Calculated properties

We ran a hybrid's calculation of manganese's light (HSE06 ΔSCF on r2SCAN+U's structure, scaled to measurement) on SrZnB$_2$O$_5$ (C2) and found that its energy of Mn²⁺'s emission is 1.417 eV. When TiPt$_2$ (Immm) is calculated with r2SCAN meta-GGA, the volume is 15 Å³/atom. We ran r2SCAN meta-GGA on Nb$_3$B$_2$ (P4/mbm) and found that its volume is 13 Å³/atom. When defect chalcopyrite CdGa2Se4 (I-4) is calculated with r2SCAN meta-GGA, the volume is 26 Å³/atom. When CdGa2Se4 (I-4) is measured, the volume is 25.28 Å³/atom (diffraction). We ran r2SCAN meta-GGA on Sc$_2$Pt (Pnma) and found that its formation energy is -1.0 eV/atom. When Zr$_3$SnN (Cmcm) is calculated with r2SCAN meta-GGA, the shear modulus is 70 GPa and the Young's modulus is 181 GPa. We ran r2SCAN meta-GGA on the (170) surface of CaLaGe3 (Cmcm) and found that its surface energy is 0.6 J/m2. We ran r2SCANh on Tl$_2$HgTe$_2$ (Pbam) and found that its formation energy is -0.3 eV/atom. When a Sr$_2$PdAl$_2$(100) slab (Immm) is calculated with r2SCAN meta-GGA, the work function is 1.9 eV. When UZrN$_2$ (R$\bar{3}$m) is calculated with r2SCAN+rVV10, the surface energy of the lowest termination of the easiest face is 1.89 J/m² and the work function of the lowest termination of the easiest face is 2.48 eV. We ran r2SCAN meta-GGA on AgCd$_2$GaO$_4$ (I$\bar{4}$2m) and found that its density is 6.53 g/cm³, its energy above competing phases is 81 meV/atom and its cohesive energy is 3.64 eV/atom. When a Na$_2$ZnGeO$_4$(032) slab (Pc) is calculated with r2SCAN meta-GGA (remark: may be polar), the surface energy is 0.8 J/m2. We ran r2SCAN+rVV10 on MnNiP (P$\bar{6}$2m) and found that its density is 6.86 g/cm³, its energy above competing phases is -62 meV/atom, its cohesive energy is 4.62 eV/atom and its states at Fermi level is 0.26 per eV per atom. We ran r2SCAN meta-GGA on GaZr4Se8 (R-3m) and found that its mean surface energy of the equilibrium shape is 0.16 J/m², its share of the equilibrium shape on its main form of face is 75 %, its flatness of the equilibrium shape is 5.99, its elongation of the equilibrium shape is 1 and its formation energy of a 5 nm particle is -1.361 eV per atom. We ran the study of doping limits (r2SCAN, against HSE06's band edges) on RuSi2 (Cmce) and found that its n-type doping limit below the conduction-band bottom is 0.13 eV, its p-type doping limit above the valence-band top is -0.69 eV and its lower doping limit is -0.69 eV. We ran r2SCANh on rutile titania (P4$_2$/mnm) and found that its volume is 10 Å³/atom. Experimentally, TiO2 (P42/mnm) has a volume of 10.40 Å³/atom (diffraction).